Calculated properties

PBEsol gives rhombohedral trilithium hexahydroaluminate [R-3] (under uniaxial strain of +1% in the [0001] direction) a total (electronic + ionic) dielectric constant of 9.3.
PBE+D3(BJ) predicts that trigonal ordered MgCl1.5Br0.5 [P3m1] has a total (electronic + ionic) dielectric constant of 5.7.
PBEsol predicts that tetragonal lithium hexafluoroplatinate(IV) [P42/mnm] ((001) in-plane biaxial strain of +3%, no out-of-plane cell relaxation) has a total (electronic + ionic) dielectric constant of 7.1.
PBE predicts that InAl5As6 [P31m] has a total (electronic + ionic) dielectric constant of 12.3.
In the lab, unstrained GaP (zincblende, F-43m) shows a static permittivity of 11.1 (298 K). PBE predicts that hexagonal gallium monophosphide (under biaxial strain of -0.75% in the (0001) plane) has a total (electronic + ionic) dielectric constant of 12.4.
PBEsol predicts that trigonal CaH12O6Br2 [P321] (under uniaxial strain of -1% in the [0001] direction) has a total (electronic + ionic) dielectric constant of 7.9.
When Ti0.5Si0.5O2 (alloy) is measured, the static permittivity is 23 (sol-gel film calcined at 600 C, 0.5 kHz to 13 MHz, approximate). PBE predicts that tetragonal titanium orthosilicate [P-421m] (in the GeSiO4 lattice) has a total (electronic + ionic) dielectric constant of 103.9.
PBEsol predicts that rhombohedral ordered Sc0.5Ga0.5N [R-3m] (under biaxial strain of -0.5% in the (0001) plane) has a total (electronic + ionic) dielectric constant of 43.7.
Measurements on C (Fd-3m) find a static permittivity of 5.7 (roughly). PBE+D4 predicts that cubic carbon [Fd-3m] has a total (electronic + ionic) dielectric constant of 5.8.
PBE gives trigonal ordered Ga0.5Al0.5P [P3m1] a total (electronic + ionic) dielectric constant of 11.6.
PBEsol gives O3-NaScO2 [R-3m] (under biaxial strain of +3% in the (0001) plane) a total (electronic + ionic) dielectric constant of 20.2.
Measurements on BaS (Fm-3m) find a static permittivity of 11.3. PBE predicts that rock-salt barium monosulfide has a total (electronic + ionic) dielectric constant of 14.9.
PBEsol predicts that cubic VCoSi [F-43m] ((001) in-plane biaxial strain of +3%, no out-of-plane cell relaxation) (remark: doubtful) has a total (electronic + ionic) dielectric constant of 46.2.
PBE+D3(BJ) gives hexagonal tungsten(IV) sulfide [P63/mmc] (under biaxial strain of -1% in the (0001) plane) a total (electronic + ionic) dielectric constant of 11.6.
r2SCAN predicts that trigonal GaAl2B3N6 [P3m1] ([11-20], [1-100] shear strain component = +3%) has a total (electronic + ionic) dielectric constant of 10.5.
PBEsol gives rhombohedral InAlO3 [R3m] ((11-20) in-plane biaxial strain of -3%, no out-of-plane cell relaxation) a total (electronic + ionic) dielectric constant of 9.2.
PBEsol gives orthorhombic Mg4H7F [Amm2] a total (electronic + ionic) dielectric constant of 9.6.
PBEsol gives tetragonal ordered Hf0.25Zr0.75O2 [P-42m] a total (electronic + ionic) dielectric constant of 54.1.
In the lab, unstrained MgSiO3 (phase not stated) shows a static permittivity of 6 (ceramic, at 1 MHz). PBE gives LiNbO3-type magnesium metasilicate (under uniaxial strain of +3% in the [0001] direction) a total (electronic + ionic) dielectric constant of 14.6.
PBE predicts that InSc3N4 [Pmm2] has a total (electronic + ionic) dielectric constant of 27.2.
Experiment gives unstrained ZnS (sphalerite, F-43m) a static permittivity of 7.9 (at radio frequency). PBE gives wurtzite zinc monosulfide (under uniaxial strain of +1% in the [0001] direction) a total (electronic + ionic) dielectric constant of 9.3.
PBEsol gives K2CaC2O6 [R-3m] (-3% biaxial strain in the (10-10) plane, other dimensions held) a total (electronic + ionic) dielectric constant of 6.4.
PBE+D3(BJ) predicts that LiBiO2 [P4mm] has a total (electronic + ionic) dielectric constant of 20.7.
PBEsol predicts that orthorhombic ordered Ga0.5Al0.5N [Pmc21] has a total (electronic + ionic) dielectric constant of 9.4.
r2SCAN gives tetragonal ordered Ge0.5Si2.5N4 [I-4] (under biaxial strain of +4.5% in the (100) plane) a total (electronic + ionic) dielectric constant of 9.6.
Measurements on SnO2 (P42/mnm) find a static permittivity of 9 (ceramic). PBEsol predicts that alpha-PbO2-type tin(IV) oxide (remark: doubtful) has a total (electronic + ionic) dielectric constant of 12.9.
PBEsol predicts that cubic ordered NaBr0.75Cl0.25 [Pm-3m] (pressure: 1 GPa) has a total (electronic + ionic) dielectric constant of 6.3.
As measured, SrTiO3 (perovskite, Pm-3m) at ambient pressure has a static permittivity of 300 (298 K). PBEsol predicts that cubic SrTiO3 [Pm-3m] (at 6 GPa) (remark: doubtful) has a total (electronic + ionic) dielectric constant of 310.2.
PBEsol predicts that BaSrF4 [P4/nmm] (-0.5% biaxial strain in the (001) plane) has a total (electronic + ionic) dielectric constant of 7.7.
PBEsol predicts that orthorhombic CdZnSSe [Pmm2] (pressure: 1 GPa) (remark: doubtful) has a total (electronic + ionic) dielectric constant of 10.2.
r2SCAN gives tetragonal lithium nitride hydride [I41/a] a total (electronic + ionic) dielectric constant of 10.9.
PBEsol predicts that Sr2H2ClBr [P4mm] (at 12 GPa) has a total (electronic + ionic) dielectric constant of 7.2.